Computed values

crystal & symmetry & method & formation energy [eV per atom] & measured \\
\hline
CrVW$_{2}$O$_{8}$ & C2/m, monoclinic & r2SCAN+U & -2.30 & - \\
Sc$_{10}$Se$_{19}$ & P4$_{2}$/n, tetragonal & r2SCANh & -1.57 & - \\
BaRh$_{2}$Zn$_{3}$ & P6/mmm, hexagonal & r2SCAN+rVV10 & -0.38 & - \\
PdAu$_{3}$ & I4/mmm, tetragonal & r2SCAN+rVV10 & -0.09 & PdAu3 (alloy, Fm-3m): formation enthalpy -32 kJ/mol, or -0.082 eV/atom (298 K, direct reaction calorimetry) \\
Cu16Mg7FeO32 & P1 & HSE06 & -1.02 & - \\
La$_{7}$YAg$_{8}$O$_{16}$ & P$\bar{1}$, triclinic & r2SCANh & -2.40 & - \\
IrSb$_{2}$ & P2$_{1}$/c, monoclinic & r2SCAN & -0.43 & - \\
vacancy-ordered double perovskite Rb$_{2}$ZrCl$_{6}$ & Fm$\bar{3}$m, cubic & r2SCAN+rVV10 & -2.34 & - \\
Zr$_{4}$CoPd & I422, tetragonal & r2SCAN & -0.29 & - \\
ZrNF & P21/c & r2SCAN & -2.84 & - \\
Er$_{3}$InS$_{6}$ & Pnnm, orthorhombic & r2SCAN & -1.97 & - \\
LaPdIn$_{4}$ & Cmcm, orthorhombic & r2SCAN+rVV10 & -0.64 & - \\
Nb$_{4}$AlC$_{3}$ MAX phase & - & r2SCAN & -0.65 & - \\
SrGa$_{2}$Ge$_{2}$O$_{8}$ & C2/c, monoclinic & r2SCAN & -2.18 & - \\
Cu3Mo2O9 & Pnma & r2SCAN & -1.51 & - \\
GaAl$_{2}$Sb$_{3}$ & Cc, monoclinic & r2SCAN+rVV10 & -0.22 & - \\